Sn3Rh9Y3As2 in P-62m; DFT-r2SCAN; D(EF) 0.41 per eV per atom
V5NaBr12 in P1; r2SCAN+U+rVV10; first-neighbor distance r(V–Br) 2.56 Å; first-neighbor distance r(Na–Br) 2.83 Å
Rh3V2Nb in P4/mmm; DFT-r2SCAN; Re(ε) at 633 nm -0.51; imaginary part of the dielectric function at 633 nm 40
Mn(dca)2 (MnC4N6) in Pnnm; DFT-r2SCAN; stiffness matrix element C11 6.4 GPa; stiffness matrix element C12 5.2 GPa; stiffness matrix element C13 8.7 GPa; stiffness matrix element C22 13.9 GPa; stiffness matrix element C23 12.9 GPa; stiffness matrix element C33 113 GPa
AlPtRh2 in Cmmm; DFT-r2SCAN; Vzz(Rh) 4.28 ×10²¹ V/m²; asymmetry parameter of the electric field gradient at Rh 0.58; Vzz(Al) -0.87 ×10²¹ V/m²; asymmetry parameter of the electric field gradient at Al 0.21; size of the Al NMR quadrupolar coupling CQ 3.09 MHz; Al NQR frequency ν_NQR (highest line) 0.919 MHz
Y2InN in P63/mmc; DFT-r2SCAN; plasma energy ħω_p 4.02 eV; rms electron group velocity at EF 4.92 ×10⁵ m/s; interconnect figure of merit ρλ 15.7 ×10⁻¹⁶ Ω m²; minimum plasma frequency 2.05 eV; largest principal value of ωp 4.70 eV; ρ × λ (best axis) 11.7 ×10⁻¹⁶ Ω m²
Gd(C2O4)Cl·3H2O in P2_1/c; r2SCAN+rVV10; electron band mass 7.40 m₀
Ca3Pt4Ga2 in C2/m; DFT-r2SCAN; mean Bader charge on calcium atoms 1.42 e; mean Bader charge on platinum atoms -1.24 e; mean Bader charge on gallium atoms 0.34 e
zavaritskite (bismuthyl fluoride); DFT-HSE06; calculated smallest direct band-gap energy Eg,dir 4.27 eV; calculated band gap with SOC 3.33 eV; calculated minimum vertical band gap in the presence of SOC 3.78 eV [observed: band gap 3.6 eV (direct), band gap 3.64 eV (optical gap)]
AlAg2Zr2 in Cmmm; DFT-r2SCAN; Im ε_inter at ħω = 0.5 eV 63; Im ε_inter at ħω = 0.75 eV 36; Im ε_inter at ħω = 1 eV 31; Im ε_inter at ħω = 1.25 eV 30; Im ε_inter at ħω = 1.5 eV 26; Im ε_inter at ħω = 2 eV 21
Fe5NiO8 in C2/m; r2SCAN+U; effective density of states in the valence band at room temperature 6.8e+19 cm⁻³; valence-band separation Ev1 − Ev2 within the VBM spin channel 2.06 eV; energy separation between the spin-up and spin-down valence-band maxima 0.99 eV
Al2Ir2NiCrV2 in P-4m2; DFT-r2SCAN; plasma energy ħω_p 3.11 eV; rms electron group velocity at EF 3.10 ×10⁵ m/s; interconnect figure of merit ρλ 16.8 ×10⁻¹⁶ Ω m²; minimum plasma frequency 2.89 eV; largest principal value of ωp 3.51 eV; ρ × λ (best axis) 14.1 ×10⁻¹⁶ Ω m²
SrCaNI in R3m; r2SCAN+rVV10; mean atomic volume 24 A^3/atom
Rb3Cl2F in Immm; r2SCAN+rVV10; b-axis hole effective mass 1.9 m₀; mh* (∥ a) 3.0 m₀; mh* (∥ c) 11 m₀
Pt4RhTi5 in P4/mmm; DFT-r2SCAN; formation energy per atom -0.9 eV atom⁻¹
Be2CaP2 in P-3m1; r2SCAN with spin–orbit coupling; spin-orbit-induced spin splitting in the valence band 0.00 meV; spin-splitting parameter α of the valence band 0.00 eV Å; conduction-band spin splitting 0.00 meV; spin-splitting coefficient αCB 0.00 eV Å
HgPtRb2H6 in P-3m1; r2SCAN+rVV10; mn* parallel to the (001) plane 0.72 m₀; electron effective mass along [001] 0.77 m₀
Pt2CsSe3 in R-3m; r2SCAN+rVV10; in-plane (ab) hole effective mass 1.5 m₀; mh* (∥ c) 2.8 m₀
La4As2TeSe in P2/m; r2SCAN+rVV10; free-carrier plasma energy without interband screening 3.71 eV; minimum unscreened ħω_p over polarizations 3.50 eV; first (lowest) plasmon energy 1.41 eV; energy width of the transparent range above the plasmon 0.44 eV; solar absorptivity of the opaque material 61 %; fraction of daylight transmitted by a 10-nm-thick film 63 %
GaInLa in P3m1; DFT-r2SCAN; mean La Bader volume 25.3 Å3; mean In Bader volume 29.6 Å3; mean Ga Bader volume 25.9 Å3
AcTlI4 in C2/m; r2SCAN+rVV10; first-neighbor distance r(Ac–I) 3.22 Å; first-neighbor distance r(Tl–I) 3.47 Å
Sn4PtPd2 in C2/m; DFT-r2SCAN; bulk modulus B 96 GPa
SnIn4Te3 in I4/mcm; r2SCAN+rVV10; Fermi-level DOS projected onto In 5s orbitals (per eV per In atom) 0.015; Fermi-level DOS projected onto In 5p orbitals (per eV per In atom) 0.062; Fermi-level DOS projected onto Sn 5s orbitals (per eV per Sn atom) 0.003; Fermi-level DOS projected onto Sn 5p orbitals (per eV per Sn atom) 0.099; Fermi-level DOS projected onto Te 5s orbitals (per eV per Te atom) 0.016; Fermi-level DOS projected onto Te 5p orbitals (per eV per Te atom) 0.024
Au2PdCr in P4/mmm; DFT-r2SCAN; bulk modulus B 147 GPa
In2ZnPt3Zr3 in Amm2; DFT-r2SCAN; stiffness matrix element C11 182 GPa; stiffness matrix element C12 112 GPa; stiffness matrix element C13 121 GPa; stiffness matrix element C22 243 GPa; stiffness matrix element C23 112 GPa; stiffness matrix element C33 249 GPa
AgNi3Sr2As4 in P-4m2; DFT-r2SCAN; absorption cross section per particle volume (C_abs/V) for a small sphere immersed in water, 400 to 700 nm 25 μm²/μm³; absorption cross section per particle volume (C_abs/V) for a small sphere immersed in water, 700 to 1350 nm 6.9 μm²/μm³
Hf2CP in R-3m; DFT-r2SCAN; ρλ figure of merit along the worst transport axis 26.7 ×10⁻¹⁶ Ω m²
CaAg2Zn3 in P6/mmm; DFT-r2SCAN; Fermi-level DOS projected onto Ca 3d orbitals (per eV per Ca atom) 0.55; Fermi-level DOS projected onto Ag 4d orbitals (per eV per Ag atom) 0.036; Fermi-level DOS projected onto Zn 3d orbitals (per eV per Zn atom) 0.006
InPdGd in P-62m; DFT-r2SCAN; shear modulus G 32.9 GPa; elastic modulus (E) 88.3 GPa; negative ratio of transverse to axial strain 0.34; ρ 9.44 g/cm³; incompressibility K 92.3 GPa; universal elastic anisotropy index 0.99
C14H14Cl2N2O4Zn in C2/c; r2SCAN+rVV10; formation energy per atom -0.4 eV atom⁻¹
PbCuLa in P6_3/mmc; DFT-r2SCAN; La 5d PDOS per atom integrated over occupied states 2.0; occupied La 5d band center relative to the Fermi level -2.23 eV; La 4f PDOS per atom integrated over occupied states 0.2; occupied La 4f band center relative to the Fermi level -1.50 eV; Cu 3d PDOS per atom integrated over occupied states 9.7; occupied Cu 3d band center relative to the Fermi level -3.04 eV
AgBiSnSe3 in P21/m; r2SCAN+rVV10; energy above the convex hull 74 meV/atom; cohesive energy Ec 3.19 eV atom⁻¹; ρ 7.11 g/cm³; E_form (SOC) -0.261 eV atom⁻¹